- (100) CsCu₅Se₃ surface (space group Pmma), film 5.0 angstroms in thickness: r2SCAN meta-GGA theoretical band gap 0.54 eV; vs expt.: bulk CsCu5Se3 (Pmma): band gap = 1.4 eV (optical absorption)
- ZrAgAl (space group P6̄m2): r²SCAN+rVV10+SOC theoretical band gap 0.00 eV
- TiCu3Al2 (space group P63/mmc), (10-10) surface, 3.5 Å film: HSE06 hybrid DFT theoretical band gap 0.00 eV
- (101̄0) MgRh₃In₂ surface (space group P3̄m1), film 15.5 angstroms in thickness: HSE03 theoretical band gap 0.00 eV
- Ba₃Cu₄Sb₄ (space group C2/m): r2SCAN meta-GGA theoretical band gap 0.00 eV
- double perovskite Ca₂ScOsO₆: HSE06 hybrid DFT (remark: not the ground state) theoretical band gap 1.81 eV
- (101̄0) Pd₃AgCu₂ surface (space group P3̄m1), film 9.4 angstroms in thickness: TM theoretical band gap 0.00 eV
- (101) BaMn₂Ge₂ surface (space group I4/mmm), film 11.5 angstroms in thickness: HSE06 hybrid DFT theoretical band gap 0.00 eV
- LaCoGe₂, slab cut parallel to the (001) plane, approx. thickness 8 Å, Cu instead of the outermost Co: GGA-PBEsol theoretical band gap 0.00 eV
- (110) La₄YCu₅ surface (space group P4/mmm), film 10.0 angstroms in thickness: HSE06 hybrid DFT theoretical band gap 0.00 eV
- (110) Ir₂Co₂NiAl₅ surface (space group P2/m), film 7.9 angstroms in thickness: GGA-PBEsol theoretical band gap 0.00 eV
- W₃SeS₄Te (space group Cm): GLLB-SC theoretical band gap 1.46 eV
- PtNi2 (space group C2/m), (100) surface, 7.7 Å film: HSE06 hybrid DFT theoretical band gap 0.00 eV
- SrInP (space group P4/nmm): SCAN+rVV10 theoretical band gap 0.00 eV
- (100) Sr₂ZnSb₂ surface (space group Cmc2₁), film 4.6 angstroms in thickness: HSE06 hybrid DFT theoretical band gap 1.62 eV
- Tl₂MnBr₂Cl₄ (space group I4/mmm): GW (G0W0 from r²SCAN) theoretical band gap 2.13 eV
- BaGaAlTe4 (space group P4/nbm), (100) surface, 8.4 Å film: HSE06 hybrid DFT theoretical band gap 2.49 eV
- Li2PbGeS3Se (space group Cm), (010) surface, 18.4 Å film: HSE06 hybrid DFT theoretical band gap 2.85 eV
- Mg₂Zn₈Se₂Te₅S₃ (space group Pm): GGA-PBEsol theoretical band gap 0.72 eV
- LaFAt2 (space group R3m), sheet, 4 layers: HSE12s theoretical band gap 3.10 eV
- (112̄0) Sc₃GeS₂ surface (space group P3̄m1), film 7.4 angstroms in thickness: HSE06 hybrid DFT theoretical band gap 0.00 eV
- Rb₂MgSnTe₄ (space group I4̄2m): HSE06 hybrid DFT theoretical band gap 1.90 eV
- LaAu2Zn2 (space group I4/mmm), (100) surface, 6.1 Å film: HSE06 hybrid DFT theoretical band gap 0.00 eV
- (010) YTaN₂O surface (space group Pmc2₁), film 18.4 angstroms in thickness: GGA-PBEsol theoretical band gap 2.23 eV; vs expt.: bulk YTaN2O (alloy, Pnma): band gap = 2.1 eV (diffuse reflectance)
- (0001) cobalt surface (space group R3̄m), film 14.7 angstroms in thickness: DFT-LDA theoretical band gap 0.00 eV; vs expt.: bulk Co (phase not stated): band gap = 0 eV (a metal, no gap)
- Pd6InBi2 (space group P-62m), (10-10) surface, 13.0 Å film: HSE06 hybrid DFT theoretical band gap 0.00 eV
- Ge₃SiC₂ (space group P1): HSE06 hybrid DFT theoretical band gap 0.00 eV
- (010) K₂HgTe₂ surface (space group C2/m), film 10.6 angstroms in thickness: HSE06 hybrid DFT theoretical band gap 2.50 eV
- NiAl₂, slab cut parallel to the (100) plane, approx. thickness: 13 Å, orientation: {111} (parent cubic basis), substitution: Si for outermost Al: r2SCAN meta-GGA theoretical band gap 0.00 eV
- Co4Ni5 (space group I4/mmm), (100) surface, 3.7 Å film: HSE06 hybrid DFT theoretical band gap 0.00 eV
- La6CSb2 (space group Fm-3m), (111) surface, 11.5 Å film: HSE06 hybrid DFT theoretical band gap 0.00 eV
- (100) TaCoNi₂ surface (space group I4̄m2), film 3.6 angstroms in thickness: GGA-PBEsol theoretical band gap 0.00 eV